monoclinic BaCuB$_{2}$O$_{5}$ (#5) by HSEsol (remark: of the electrons alone, at long wavelengths) -> refraction index 1.73, birefringence Δn 0.180
triclinic silver molybdenum oxide Ag$_{6}$Mo$_{10}$O$_{33}$ (#2) by BLYP (remark: it relaxed far from the starting structure; of the electrons alone, at long wavelengths) -> refraction index 2.11, birefringence Δn 0.295
sillenite Bi$_{12}$GeO$_{20}$ by HSEsol (remark: of the electrons alone, at long wavelengths) -> refraction index 2.33, birefringence Δn 0.000 [measured: refractive index = 2.548 (single crystal, at 632.8 nm)]
chloropyromorphite (Pb$_{5}$(PO$_{4}$)$_{3}$Cl) by PBE (remark: of the electrons alone, at long wavelengths) -> refraction index 2.07, birefringence Δn 0.00220 [measured: refractive index = 2.06 (pyromorphite, at 589 nm, mean index), size of the birefringence = 0.008 (pyromorphite, single crystal, at 589 nm)]
danburite (CaSi$_{2}$B$_{2}$O$_{8}$) by PBE (remark: of the electrons alone, at long wavelengths) -> refraction index 1.68, birefringence Δn 0.00551 [measured: refractive index = 1.633 (danburite, at 589 nm), size of the birefringence = 0.006 (danburite, single crystal, at 589 nm)]
wurtzite AlN (P63mc) by RPBE (remark: of the electrons alone, at long wavelengths) -> refraction index 2.14, birefringence Δn 0.0522 [measured: refractive index = 2.15 (at 413.3 nm)]
orthorhombic sodium tungsten oxide Na$_{2}$W$_{2}$O$_{7}$ (#64) by r2SCANh (remark: of the electrons alone, at long wavelengths) -> refraction index 1.73, birefringence Δn 0.177
chalcostibite CuSbS$_{2}$ (#62), on the r2SCAN+rVV10 structure by r2SCAN (remark: of the electrons alone, at long wavelengths) -> refraction index 3.51, birefringence Δn 0.180
chalcopyrite AgGaS2 (I-42d), on the r2SCAN structure by r2SCAN with independent particles and r2SCAN's gap (remark: at long wavelengths) -> refraction index 2.55, birefringence Δn 0.0584 [measured: refractive index = 2.4 (chalcopyrite), size of the birefringence = 0.053 (single crystal, negative (ne < no))]
monoclinic calcium vanadium oxide CaV$_{2}$O$_{6}$ (#12) by PBE+U (remark: it relaxed far from the starting structure; of the electrons alone, at long wavelengths) -> refraction index 1.92, birefringence Δn 0.274
zinc-blende CuI by BLYP (remark: of the electrons alone, at long wavelengths) -> refraction index 2.47, birefringence Δn 0.000 [measured: refractive index = 2.346 (marshite, at 589 nm, natural crystal)]
magnesite (MgCO$_{3}$) (#167) by revPBE (remark: of the electrons alone, at long wavelengths) -> refraction index 1.65, birefringence Δn 0.194 [measured: refractive index = 1.65 (magnesite, at 589 nm, mean of the principal indices), size of the birefringence = 0.2 (magnesite, at 589 nm)]
aluminum arsenide AlAs by RPBE (remark: of the electrons alone, at long wavelengths) -> refraction index 3.07, birefringence Δn 0.000 [measured: refractive index = 3 (zincblende, at 900 nm, approximate)]
rhombohedral Bi$_{2}$Te$_{3}$ (#166) by r2SCAN (remark: of the electrons alone, at long wavelengths) -> refraction index 4.52, birefringence Δn 1.30 [measured: refractive index = 9.2 (single crystal, at 11000 nm, 118 K, infrared)]
trigonal strontium niobium oxide Sr$_{5}$Nb$_{4}$O$_{15}$ (#165) by RPBE (remark: of the electrons alone, at long wavelengths) -> refraction index 2.18, birefringence Δn 0.155
beta-GaS, on the r2SCAN+rVV10 structure by r2SCAN+rVV10 with independent particles and r2SCAN+rVV10's gap, at 589 nm -> refraction index 2.77, birefringence Δn 0.0193 [measured: refractive index = 2.715 (at 633 nm)]
3C-SiC, on the r2SCAN structure by r2SCAN with independent particles and G0W0's gap, at long wavelengths -> refraction index 2.44, birefringence Δn 0.000 [measured: refractive index = 2.65 (cubic, at 589 nm); SiC (phase not stated): size of the birefringence = 0.043 (single crystal, at 589 nm)]
MgAl$_{2}$O$_{4}$ spinel by r2SCANh (remark: of the electrons alone, at long wavelengths) -> refraction index 1.69, birefringence Δn 0.000 [measured: refractive index = 1.72 (cubic spinel, ceramic)]
yttrium aluminum garnet (Y$_{3}$Al$_{5}$O$_{12}$), on the r2SCAN structure by r2SCAN with independent particles and G0W0's gap, at 589 nm -> refraction index 1.75, birefringence Δn 0.000 [measured: refractive index = 1.82 (garnet, transparent region)]
zinc-blende ZnS (#216) by PBEsol (remark: of the electrons alone, at long wavelengths) -> refraction index 2.47, birefringence Δn 0.000 [measured: refractive index = 2.26 (infrared ATR material); ZnS (wurtzite, P63mc): size of the birefringence = 0.004 (single crystal, at 1400 nm)]
hambergite (Be$_{2}$(BO$_{3}$)(OH)) by HSE06+D3 (remark: of the electrons alone, at long wavelengths) -> refraction index 1.59, birefringence Δn 0.0745 [measured: refractive index = 1.59 (hambergite, at 589 nm, mean refractive index), size of the birefringence = 0.072 (hambergite, single crystal, at 589 nm)]
monoclinic LaNbO$_{4}$, on the r2SCAN+D4 structure by r2SCAN (remark: of the electrons alone, at long wavelengths) -> refraction index 2.11, birefringence Δn 0.0954 [measured: refractive index = 2.2 (at 589 nm, greatest principal value)]
natisite-type Li$_{2}$TiGeO$_{5}$ by BLYP (remark: of the electrons alone, at long wavelengths) -> refraction index 1.91, birefringence Δn 0.118
euclase (BeAlSiO$_{4}$(OH)) by PBE+D3 (remark: of the electrons alone, at long wavelengths) -> refraction index 1.70, birefringence Δn 0.0200 [measured: refractive index = 1.66 (euclase, at 589 nm, single value), size of the birefringence = 0.02 (euclase, at 589 nm, natural mineral)]